DFT results

Crystal; Symmetry; System; Functional; V/N [A^3/atom]; lab value
zirconium cobalt phosphide ZrCo2P2; P-3m1, trigonal; P = 4.5 GPa; r²SCAN; 13.6; -
2H-WSe2; P63/mmc, hexagonal; -; BEEF-vdW; 22.5; volume 20.15 Å³/atom (diffraction)
intermetallic HfPt2Ni; P4/mmm, tetragonal; -; HSE; 15.0; -
fluorite-type CrO2; -; -; DFT-LDA; 8.2; CrO2 (P42/mnm): volume 9.50 Å³/atom (diffraction)
scandium sulfide Sc3S4; I4/mmm, tetragonal; +1.6% isotropic strain within the (100) plane; PET-MAD-S 1.6 (machine-learned potential); 20.4; -
Au3NbSe3Te; R3m, rhombohedral; -; HISS; 28.8; -
lutetium indium selenide LuInSe2; R3m, rhombohedral; -0.5% isotropic strain within the (0001) plane; PET-MAD-S 1.6 (machine-learned potential); 27.5; -
strontium calcium gold phosphide SrCaAuP; F-43m, cubic; -; vdW-DF-C09; 23.8; -
Ba2SH2; I4/mmm, tetragonal; -; optB88-vdW; 23.4; -
SO2; C2/c; -; r²SCAN+D3(BJ); 13.7; SO2 (Aea2): volume 18.45 Å³/atom (143 K, diffraction)
Cd4MgS3Te2; R3m; -; DFT-LDA; 27.5; -
intermetallic Ir2PdZn3; Cmmm, orthorhombic; -; HSE; 13.7; -
AgIn3As2Se2; P-4m2, tetragonal; -; PET-OMAD-S (machine-learned potential); 27.8; -
intermetallic Ca2PdNiZn; Imm2, orthorhombic; -1.5% isotropic strain within the (001) plane; HSE; 20.3; -
zirconium titanium sulfide ZrTiS6; Pm, monoclinic; -; PET-OMat-S+D3(BJ) (machine-learned potential); 18.9; -
intermetallic HfSc5Ru4Ga2; I4/mmm, tetragonal; -; GGA-PBEsol; 16.7; -
intermetallic ZrTiV10; C2/m, monoclinic; -; r²SCAN; 14.4; -
YAgSSe; Cmm2, orthorhombic; +0.75% [010] uniaxial strain; vdW-DF-cx; 22.3; -
ZrSn2Se6; C2/m; -; rVV10; 26.9; -
intermetallic Rh2Cu3; C2/m, monoclinic; -; PET-OMat-S (machine-learned potential); 12.9; -
TaVSi2P2; P4mm, tetragonal; -; BEEF-vdW; 14.2; -
Y3ScS4; Pm-3m; -; PET-OMAD-S (machine-learned potential); 19.6; -
CsH2N; Cm, monoclinic; -1% isotropic strain within the (100) plane; r²SCAN; 18.6; -
intermetallic TiRuAl2; I-4m2, tetragonal; -; r²SCAN; 14.3; -